Calculated properties

rhombohedral BiSbSe2Te [R3m, #160], 2D form, 2 layers by DFT-LDA => computed smallest direct gap 0.571 eV; vs measured: bulk BiSbSe2Te (alloy, R-3m): band gap 0.16 eV (300 K, onset of infrared transmittance)
tetragonal TlCuSe [P4/nmm, #129], 2D form, 2 layers by HSE12s => computed smallest direct gap 1.437 eV
orthorhombic SnO2(001) surface [Pnma, #62], 16.9 Å film by r2SCAN meta-GGA => computed smallest direct gap 2.211 eV; vs measured: bulk SnO2 (rutile, P42/mnm): band gap 3.5 eV
rhombohedral InAlPSb(11-20) surface [R3m, #160], 6.3 Å film by HSEsol+SOC => computed smallest direct gap 0.809 eV
monoclinic YInSe3(010) surface [P2_1/m, #11], 8.3 Å film by HSE12 => computed smallest direct gap 2.778 eV
InSbSe [Cm] by HSE06+D3 => computed smallest direct gap 1.926 eV
ZnSiO3 [Pnma], (100) surface, 9.8 Å film by HSE06 hybrid DFT => computed smallest direct gap 4.345 eV
monoclinic Rb3LaCl6(010) surface [C2/m, #12], 16.0 Å film by r2SCAN meta-GGA => computed smallest direct gap 5.065 eV
rhombohedral Ga4AlN2As3(11-20) surface [R3m, #160], 5.5 Å film by HISS => computed smallest direct gap 1.540 eV
orthorhombic BeZnS2(100) surface [Pna2_1, #33], 9.3 Å film by HSE06 hybrid DFT => computed smallest direct gap 4.319 eV
hexagonal PbZnSe2 [P6_3mc, #186] by evGW0@PBEsol => computed smallest direct gap 1.874 eV
monoclinic YCuSTe(010) surface [P2_1/c, #14], 11.0 Å film by HISS+SOC => computed smallest direct gap 1.265 eV
triclinic CsTiSeS2(110) surface [P-1, #2], 3.4 Å film by HSE06 hybrid DFT (remark: doubtful: the k-mesh, or the interpolation on it, may be too coarse) => computed smallest direct gap 0.501 eV
monoclinic Ba2SrB2O6 [C2/m, #12] by r2SCAN meta-GGA => computed smallest direct gap 4.236 eV
orthorhombic ordered Cd0.5Zn0.5O [Cmc2_1, #36] by HSE12 => computed smallest direct gap 1.810 eV
imiterite Ag2HgS2 by HSE12s => computed smallest direct gap 1.577 eV
α-SrUO4 by HSE06 hybrid DFT => computed smallest direct gap 3.996 eV
tetragonal SrPdTe(110) surface [I4_1md, #109], 14.1 Å film by optB88-vdW => computed smallest direct gap 0.489 eV
rhombohedral Al2B3P4As(11-20) surface [R3m, #160], 3.5 Å film by HISS => computed smallest direct gap 1.925 eV
rhombohedral PbAt2 [R-3m, #166], 2D form, 3 layers by r2SCAN+rVV10 => computed smallest direct gap 2.082 eV
rhombohedral TeSe2 [R-3m, #166], 2D form, 1 layer by rev-vdW-DF2 => computed smallest direct gap 1.068 eV
tetragonal CaAl2Se4 [I422, #97] by mTASK => computed smallest direct gap 4.918 eV
trigonal K2Pb2Ge2O7 [P-3, #147] by HISS => computed smallest direct gap 4.885 eV
monoclinic Rb2H2Te [C2/c, #15] by SCAN+rVV10 => computed smallest direct gap 3.531 eV